Computed values

* body-centered cubic Mo: GGA-PBEsol near-Fermi-level density of states (DOS, window half-width ≈ 0.2 eV) 0.622 states/eV per atom, mean Fermi velocity ⟨v_F⟩ 7.975 10⁵ m/s
* orthorhombic ordered Cd0.5Hg0.5Te(110) in Pmc21, 4.0 Å film: GGA-PBEsol γ_surf 0.18 J/m2
* TiNbCo4 in F-43m, V substituting for Nb, 1 in 4: GGA-PBE (remark: doubtful) net magnetic moment of the simulation cell (spin only) 6.085 μ_B
* monoclinic NiFe(100) in C2/m, 16.5 Å film: GGA-PBE near-Fermi-level density of states (DOS, window half-width ≈ 0.2 eV) 0.987 states/eV per atom, degree of spin polarisation around E_F -66.97 %, largest local magnetic moment (spin contribution) 2.822 μ_B
* tetragonal LiOH in P4/nmm, freestanding sheet, 1 layer: HSE06+D4 calculated band gap 5.45 eV
* MoSSe in P-6m2: HSE03 calculated largest eigenvalue gap in the neighborhood of the Fermi level 1.023 eV, calculated HOMO-LUMO energy gap ΔE_HL 1.023 eV [expt.: MoSSe (P3m1): band gap = 1.96 eV (film, 1 layer, 13 K, scanning tunnelling spectroscopy)]
* rhombohedral NaLi6Sc in R-3m, gallium replacing lithium (next to 4 Li, 1 Na and 3 Sc), 1 in 24: LDA near-Fermi-level density of states (DOS, window half-width ≈ 0.4 eV) 0.713 states/eV per atom
* hexagonal NbMo2SnS8 in P-6m2, neutral sulfur on the molybdenum site, 36-atom cell: PBE+D3(BJ) mean radial shift ⟨Δr⟩ of the defect's first neighbours (negative if inward) 0.096 Å, maximum displacement of a host atom from its unrelaxed position 0.215 Å